Simulation summary

Calculations on HfTi3O8 (space group P-4m2) (-0.5% biaxial strain in the (100) plane) with GFN1-xTB (tight binding) yield a volume of 10.8 Å³ per atom. With DFT-PBE, we obtain for Mg5Se2Te3 (space group C2/m) (+1.12% shear strain between [100] and [010]) (remark: doubtful) a mean electronic relative permittivity of 8.012 and a long-wavelength refractive index (mean over directions) of 2.830. Calculations on orthorhombic dysprosium cobalt silicide (DyCoSi) (space group Pnma) with DFT-PBE yield a volume of 16.4 Å³ per atom. Measurements on it find a volume of 16.86 Å³/atom (diffraction). With PET-OMat-S (machine-learned potential), we obtain for monoclinic platinum nickel silicide (Pt3NiSi4) (space group Pm) a lowest optical phonon at the zone centre (negative if imaginary) of 41.43 cm⁻¹. Calculations on TiMo3S4Se4 (space group Pmm2) with GFN1-xTB (tight binding) (remark: doubtful: the cell isn't fully relaxed) yield a density of states within about 0.4 eV of the Fermi level of 0.376 states/eV per atom. Calculations on WPBr (space group P-6m2) with PBE+D3(BJ) yield a density of states within about 0.2 eV of the Fermi level of 0.833 states/eV per atom. With DFT-PBEsol, we obtain for ZnCdC2O6 (space group R-3) (remark: without LO-TO splitting) a highest zone-center phonon of 1395 cm⁻¹. With DFT-PBE, we obtain for TiC (space group Immm) (on the lattice of TiB) a calculated band gap of 0.00 eV. With MACE-MPA-0 (machine-learned potential), we obtain for tetragonal intermetallic Fe2CoNi (space group P4/mmm) a formation energy of 0.01 eV per atom. Calculations on tetragonal cobalt platinum palladium silicide (Co2PtPdSi2) (space group P-4m2) (+1.5% uniaxial strain along [001]) with DFT-PBEsol yield a calculated band gap of 0.00 eV. Calculations on an ultrathin sheet of ordered W0.5Mo0.5S2 with GFN1-xTB (tight binding) (remark: without LO-TO splitting) yield a highest zone-center phonon of 433 cm⁻¹. Calculations on tetragonal hafnium tungsten oxide (HfWO5) (space group I4mm) (on the lattice of TiWO5) with DFT-PBEsol yield a mean distance to the nearest neighbour of 1.809 Å and a mean distance from the Hf site to its 5 nearest neighbours of 1.927 Å. Calculations on anti-Ruddlesden–Popper Ca4As2O (space group I4/mmm) (+1% uniaxial strain along [001]) with DFT-PBEsol yield a mean transverse strain of -0.184 %. With DFT-PBEsol, we obtain for orthorhombic hafnium tin oxide (HfSnO4) (space group Cmmm) (-1% uniaxial strain along [010]) a longest distance from O to its first shell of neighbours of 2.074 Å and a mean transverse strain of 0.120 %. With DFT-HSE06, we obtain for half-Heusler PdYSb a calculated smallest direct gap of 1.367 eV. With HSE06@PBE, we obtain for LaLuAl2O6 (space group I-42m) (+1.5% biaxial strain in the (001) plane) a calculated smallest direct gap of 5.760 eV. With DFT-PBEsol, we obtain for orthorhombic intermetallic Fe2Ru3Ni3 (space group Pmmm) (-1.2% uniaxial strain along [010]) a magnetic moment of 0.77 μB per atom. Calculations on Fe7Ru (space group P-6m2) (at 4 GPa) with DFT-r2SCAN yield a lattice constant a of 4.936 Å, a lattice constant c of 3.886 Å, a density of 9.963 g/cm³ and a mean distance to the nearest neighbour of 2.395 Å. With vdW-DF-C09, we obtain for trigonal mercury cobalt oxide (HgCo5O6) (space group P3m1) (at 8 GPa) a density of states within about 0.4 eV of the Fermi level of 1.075 states/eV per atom, a spin polarisation near the Fermi level of -23.98 % and a largest spin moment on one atom of 2.091 μB. Calculations on tetragonal Pb2ScSbO6 (space group P4/mmm) (P4/mmm order with 67% unlike pairs) with PBE0 (remark: doubtful: it includes the strain energy of another functional's geometry) yield an energy relative to the Fm-3m order of 44.57 meV/atom. With DFT (LDA), we obtain for tetragonal cadmium zinc sulfide (Cd2ZnS3) (space group I-4m2) (+1% uniaxial strain along [100]) an electron effective mass of 0.14 electron masses. Calculations on rhombohedral ordered CdS0.5Se0.5 (space group R-3m) (on the lattice of Sn2SSe) with DFT-PBEsol yield a mean distance to the nearest neighbour of 2.900 Å and a mean distance from the Cd site to its 6 nearest neighbours of 2.918 Å. Calculations on orthorhombic rubidium tantalum niobium oxide (Rb2TaNbO6) (space group Pmm2) (at 10 GPa) with DFT-r2SCAN yield a lattice constant a of 3.973 Å, a lattice constant b of 5.638 Å, a lattice constant c of 5.642 Å, a density of 7.106 g/cm³, a mean distance to the nearest neighbour of 2.112 Å and a shortest distance from Nb to its first shell of neighbours of 1.927 Å. Calculations on monoclinic copper cobalt bismuth oxide (CuCo2BiO4) (space group C2/m) (at 5 GPa) with DFT-PBEsol yield a longest distance from Cu to its first shell of neighbours of 2.134 Å and a change in volume of -2.792 %. With MACE-MPA-0+D3(BJ) (machine-learned potential), we obtain for cubic strontium titanium oxide (at 6 GPa) a volume of 11.7 Å³ per atom. In experiments on SrTiO3 (Pm-3m) at ambient pressure, the volume is 11.91 Å³/atom (diffraction). Calculations on InPO4 (space group Cmmm) with DFT-PBE (remark: without LO-TO splitting) yield a highest zone-center phonon of 820 cm⁻¹. Calculations on PrAg2Si2 (space group I4/mmm) with DFT-PBE yield a lattice constant a of 4.250 Å, a lattice constant c of 10.77 Å, a density of 7.049 g/cm³ and a mean distance to the nearest neighbour of 2.622 Å. As measured, PrAg2Si2 (I4/mmm) has a = 4.235, c = 10.68 Å (diffraction). With MACE-MPA-0 (machine-learned potential), we obtain for In5AlP6 (space group P-4m2) an elastic constant C44 of 42.83 GPa, a Poisson's ratio (Hill average) of 0.313, a Vickers hardness (empirical estimate) of 4.670 GPa, a longitudinal speed of sound in a polycrystal of 5.171 km/s, a transverse speed of sound in a polycrystal of 2.696 km/s and an elastic Debye temperature of 304.7 K. Calculations on hexagonal MoNbS2Se2 (space group P-6m2) (+3% biaxial strain in the (0001) plane) with PBE+D3(BJ) yield a lattice constant a of 3.391 Å, a lattice constant c of 12.08 Å, a density of 5.672 g/cm³, a mean distance to the nearest neighbour of 2.518 Å, a shortest distance from S to its first shell of neighbours of 2.486 Å and a longest distance from S to its first shell of neighbours of 2.486 Å. With SevenNet-l3i5 (machine-learned potential), we obtain for monoclinic Al2In4N3Sb3 (space group Cm) a bulk modulus of 39 GPa. With DFT-PBE, we obtain for wurtzite cadmium telluride (started as Cmc21) a formation energy of -0.46 eV per atom. In the lab, CdTe (F-43m) shows a formation enthalpy of -24.3 kcal/mol, or -0.5269 eV/atom (298 K). With DFT-r2SCAN, we obtain for WC-type vanadium mononitride (space group P-6m2) a volume of 8.5 Å³ per atom. In experiments on VN (Fm-3m), the volume is 8.77 Å³/atom (diffraction).